PBEsol+U gives the (001) surface of ZnSn2O5 [Cmcm] (5.2 Å film) a computed band gap E_g of 0.0 eV.

DFT-PBEsol predicts that K3 Sb1 Se4 [R3c] has a computed band gap E_g of 1.3 eV.

HSE06@PBE gives In2 S1 Se1 [P3m1] a computed band gap E_g of 1.2 eV.

HSE06@PBE gives Ba3SiO5 [I4/mcm] a computed band gap E_g of 5.1 eV.

DFT-PBEsol predicts that γ-TiCu (100) [P4/nmm] (6.3 Å thick film) has a computed band gap E_g of 0.0 eV.

r²SCAN+D3(BJ) gives t-ZrO2 (101) (8.8 Å thick film) a computed band gap E_g of 4.2 eV. As measured, bulk ZrO2 (tetragonal, P42/nmc) has a band gap of 5.8 eV.

PBEsol+D3 predicts that Bi3SbTe6 [Cm] (remark: doubtful: the gap is so narrow that the bands may be crossed or inverted) has a computed band gap E_g of 0.1 eV.

HSE06@PBE gives orthorhombic SrH2 a computed band gap E_g of 4.2 eV.

DFT (LDA) predicts that an atomically thin sheet of 1T-PtSe2 (2-layer-thick film) has a computed band gap E_g of 0.2 eV. In the lab, PtSe2 (1T monolayer, P-3m1) shows a band gap of 1.79 eV (monolayer, film, scanning tunneling spectroscopy).

GW (G0W0@PBE) gives Ga1 In1 N2 [Pmn21] a computed band gap E_g of 0.8 eV. When In0.5Ga0.5N (alloy, wurtzite, P63mc) is measured, the band gap is 1.75 eV (film, 295 K, optical absorption).

PBE+D4 predicts that 2H-SiC (10-10) [P63mc] (slab thickness 16.0 Å, H-passivated) has a computed band gap E_g of 2.5 eV. Experimentally, bulk SiC (2H, P63mc) has a band gap of 3.33 eV (indirect, exciton gap).

vdW-DF2 predicts that an atomically thin sheet of Bi1 Br2 Cr1 S2 [Pmm2] (2-layer-thick film) has a computed band gap E_g of 0.0 eV.